Pt4GaSi (platinum gallium silicide) (space group P4/mmm); HSE06; C33 350.6 GPa; C44 62.73 GPa; ν (Hill average) 0.329; longitudinal sound speed in the polycrystalline material 4.565 km/s; speed of sound (shear waves, polycrystal) 2.305 km/s; Debye temperature (elastic) 307.1 K
MgCu2SiS2Se2 (space group Fmm2); r²SCAN; unit-cell edge length a 7.812 angstrom; b lattice parameter 7.832 angstrom; c 10.55 angstrom; crystallographic density D_x 4.133 g/cm^3; mean NN distance 2.263 angstrom; shortest bond length from S to its first coordination sphere 2.160 angstrom
Ba-Rh compound Ba2Rh (space group P-3m1); HSE06; lowest ω_opt(Γ) (< 0 if imaginary) 34.30 cm-1
AgInCl4 (space group I-4), at 6 GPa; HSE06 (remark: doubtful: it relaxed to a cell whose proportions differ from the given one's by over 8%); lowest ω_opt(Γ) (< 0 if imaginary) 39.19 cm-1
B3NP2 (space group Imm2), +1.2% uniaxial deformation along [001]; GGA-PBEsol; volume per atom 9.6 Å³ per atom
Y-Pt-Ga compound Y2PtGa (space group Amm2); HSE06; DOS near E_F (about ±0.4 eV) 0.577 states/eV per atom
TaRhNi2 (space group P4/mmm); GGA-PBEsol; lowest ω_opt(Γ) (< 0 if imaginary) 127.9 cm-1; phonon-limited basal-plane resistivity at 300 K 9.793 uOhm cm; c-axis electron-phonon resistivity at 300 K 10.81 uOhm cm; total EPC strength λ 0.073; electron mean free path λ (300 K) 49.51 nm
Pt-Pd compound PtPd5 (space group P-6m2), in the unit cell of PtAg5; GGA-PBEsol; room-temperature resistivity 33.3 uOhm cm
Zn-Ag compound Zn4Ag3 (space group I4/mmm); GGA-PBEsol; volume per atom 15.0 Å³ per atom
NbSi5Mo2Ru4 (space group I4/mmm); PET-OMAD-S (machine-learned potential); Voigt–Reuss–Hill shear modulus 95.36 GPa; Hill Young's modulus E_H 253.3 GPa; C11 363.9 GPa; C12 177.2 GPa; C13 188.1 GPa; C33 374.3 GPa
CsZn4BiAs2 (space group P4/mmm); r²SCAN (remark: without LO-TO splitting); maximum zone-center phonon frequency (no LO-TO splitting) 215 cm-1
Sr2PdAuN (strontium palladium gold nitride) (space group P4/mmm), in the unit cell of Sr2PdCuN; r²SCAN; DOS near E_F (about ±0.2 eV) 0.289 states/eV per atom; ħω_p (directional average) 2.770 eV; ħω_p,ab 2.249 eV; bare c-axis plasma frequency ω_p,c 3.593 eV; ⟨ρλ⟩ (orientational average) 34.51 10⁻¹⁶ Ω m²; product of resistivity and electron mean free path in the ab plane 53.44 10⁻¹⁶ Ω m²
SnPb5C2 (tin lead carbide) (space group I-4); PET-OMat-S (machine-learned potential); formation energy per atom 0.93 eV/atom
Mg2GeO4 (space group Imma), +1% uniaxial deformation along [001]; PET-OMat-S (machine-learned potential); E(ε) − E(0) 0.566 meV/atom; uniaxial stress (+ tensile, − compressive) 1.667 GPa
Cd5SSe2Te2 (space group R3m); GGA-PBEsol (remark: without LO-TO splitting); maximum zone-center phonon frequency (no LO-TO splitting) 204 cm-1
NbPdS2 (niobium palladium sulfide) (space group P-6m2); PET-OMat-S (machine-learned potential); volume per atom 18.4 Å³ per atom
CsAcF4 (cesium actinium fluoride) (space group P4/mmm), +1% uniaxial deformation along [001]; PBEsol+SOC; E(ε) − E(0) 0.419 meV/atom; uniaxial stress (+ tensile, − compressive) 0.653 GPa
Al2Se2Te (space group I41md); PET-OMat-S (machine-learned potential); lowest ω_opt(Γ) (< 0 if imaginary) 39.57 cm-1; lattice thermal conductivity at 300 K, averaged over x, y and z 2.302 W/(m·K); κ_lat ⊥ c at 300 K 2.164 W/(m·K); c-axis κ_lat at 300 K 2.577 W/(m·K); average κ_L at 300 K (isotopically pure) 2.337 W/(m·K)
rhombohedral BN, pressure: 4.5 GPa; HSE06; calculated minimum vertical band gap 6.167 eV [expt.: BN (hexagonal (h-BN), P63/mmc): smallest direct gap = 6.45 eV (film, doped, 300 K, photocurrent excitation spectroscopy)]
Ba-Sr-Cu-Zn compound BaSrCu2Zn2 (space group P-3m1); r²SCAN; room-temperature resistivity 19.3 uOhm cm
Ca-La-Y-Ru compound CaLa2YRu (space group P4/mmm); TM; volume per atom 34.2 Å³ per atom
Cr-Sn compound CrSn4 (space group Im-3m); LDA (remark: without LO-TO splitting); maximum zone-center phonon frequency (no LO-TO splitting) 253 cm-1
PbCdSSe (space group R3m); r²SCAN; electron effective mass 0.22 mₑ
Ba4TeSe3 (space group R-3m); PET-MAD-S 1.6+D3(BJ) (machine-learned potential); C44 30.77 GPa; ν (Hill average) 0.251; longitudinal sound speed in the polycrystalline material 3.699 km/s; speed of sound (shear waves, polycrystal) 2.134 km/s; Debye temperature (elastic) 210.7 K